Simulation summary

Task: estimate the DFT-r2SCAN result for Sr2ZrLaO6 (No. 225).
Answer: near-Fermi-level density of states (DOS, window half-width ≈ 0.2 eV) 0.682 states/eV per atom

Q: What does SevenNet-l3i5 (machine-learned potential) give for Ag6SnSb (No. 25) (under biaxial strain of +3% in the (001) plane)?
A: The cell volume per atom is 20.1 Å³ per atom.

Q: What does PET-MAD-S 1.6 (machine-learned potential) give for W2AuAl5 (P4/mmm) (+0.5% biaxial strain in the (001) plane)?
A: The E_strain is 1.035 meV atom⁻¹ and the half-trace of the in-plane stress tensor (compression negative) is 2.095 GPa.

Task: estimate the DFT-r2SCAN result for CaIn (Pm-3m).
Answer: average Fermi velocity 9.534 10⁵ m/s, Voigt–Reuss–Hill shear modulus 24.18 GPa, Young's modulus (Voigt–Reuss–Hill average) 59.95 GPa, elastic modulus C11 53.58 GPa, elastic modulus C12 30.77 GPa and elastic modulus C44 39.78 GPa

Task: estimate the PET-OMat-S (machine-learned potential) result for TiCoAg2Al2 (No. 38) (remark: doubtful: it relaxed to a cell whose proportions differ from the given one's by over 8%).
Answer: lowest zone-center optical phonon frequency (negative if imaginary) 100.4 1/cm

Q: What does EAM (force field) give for Cu?
A: The longitudinal wave velocity of the polycrystalline aggregate is 4.753 km s⁻¹, the vt (polycrystal) is 2.317 km s⁻¹ and the Debye temperature from elastic wave velocities is 340.3 K.
When it is measured, the longitudinal speed of sound is 4.76 km/s (293 K, ultrasonic), the transverse speed of sound is 2.25 km/s (polycrystal, ultrasonic) and the Debye temperature is 315 K (3-layer polytype, calorimetric, Debye curve matched to heat capacity at half of 3R).

Task: estimate the DFT-PBEsol result for Rh5B4 (P63/mmc) (-2% uniaxial strain along [11-20]).
Answer: E_strain 2.641 meV atom⁻¹ and uniaxial tensile stress (negative in compression) -3.896 GPa

Q: What does r²SCAN+rVV10 give for Zr2SSe2Te (No. 156) (uniaxial strain ε = +1% along [1-100])?
A: The near-Fermi-level density of states (DOS, window half-width ≈ 0.4 eV) is 0.336 states/eV per atom.

Task: estimate the PBE0@PBE result for Ge4SSe2Te (Pm) (+1.5% uniaxial strain along [100]).
Answer: computed minimum direct energy gap 1.960 eV

Q: What does DFT-PBEsol give for TaCo7 (P4/mmm) (on the lattice of MnCo7)?
A: The total magnetic moment per atom is 1.00 μB per atom.

Task: estimate the r²SCAN+D3(BJ) result for ilmenite-type MgGeO3 (R-3).
Answer: Voigt–Reuss–Hill shear modulus 110.8 GPa, Young's modulus (Voigt–Reuss–Hill average) 279.1 GPa, elastic modulus C11 390.0 GPa, elastic modulus C12 147.7 GPa and elastic modulus C13 90.34 GPa

Task: estimate the DFT-PBEsol result for Cd2STe (No. 115).
Answer: cell volume per atom 29.3 Å³ per atom

Q: What does HSEsol give for MgCu2SnS4 (I-4) (+1.5% uniaxial strain along [001])?
A: The computed band gap is 1.41 eV.
As measured, MgCu2SnS4 (I-4) has a band gap of 1.55 eV (film, optical absorption).

Q: What does SevenNet-0 (machine-learned potential) give for NiAgCu2 (No. 3)?
A: The lowest zone-center optical phonon frequency (negative if imaginary) is 49.29 1/cm.

Task: estimate the rev-vdW-DF2 result for beta-SnSe (Cmcm).
Answer: cell volume per atom 26.8 Å³ per atom
When SnSe (Fm-3m) is measured, the volume is 27.27 Å³/atom (diffraction).

Task: estimate the DFT-PBEsol result for W3Ru2Al3 (No. 25) (in the unit cell of Ti3Ru2Al3).
Answer: near-Fermi-level density of states (DOS, window half-width ≈ 0.2 eV) 0.481 states/eV per atom

Task: estimate the PBE+U result for Ca2YCr3O8 (No. 123).
Answer: maximum local spin moment 2.840 Bohr magnetons

Task: estimate the rSCAN result for MgY2O4 (No. 139) (in the unit cell of MgLa2O4).
Answer: computed band gap 3.16 eV

Q: What does DFT-r2SCAN give for Pb2ZrHfO6 (No. 25)?
A: The largest Zr–ligand distance in the first coordination shell is 2.248 Å.

Task: estimate the PBE+D3(BJ) result for Al4SeS3 (P3m1).
Answer: bulk modulus B 34 GPa

Q: What does DFT-PBEsol give for HfPdSiP (No. 129)?
A: The density is 9.234 g/cc, the average nearest-neighbour interatomic distance is 2.583 Å, the cell parameter a is 3.671 Å, the c-axis lattice parameter is 9.181 Å and the mean distance d_avg of the 8 nearest atoms from the Pd site is 2.555 Å.

Q: What does LAK give for ZrPtS4 (No. 10)?
A: The effective mass of electrons is 0.46 m_0.

Task: estimate the DFT-PBE result for TiTaSi4 (No. 22) (uniaxial strain ε = -2.4% along [100]).
Answer: near-Fermi-level density of states (DOS, window half-width ≈ 0.2 eV) 0.282 states/eV per atom, E_strain 9.529 meV atom⁻¹ and uniaxial tensile stress (negative in compression) -8.698 GPa

Task: estimate the vdW-DF-cx result for GaAlSb2 (No. 8) ([100], [010] shear strain component = +4.5%).
Answer: effective mass of electrons 0.03 m_0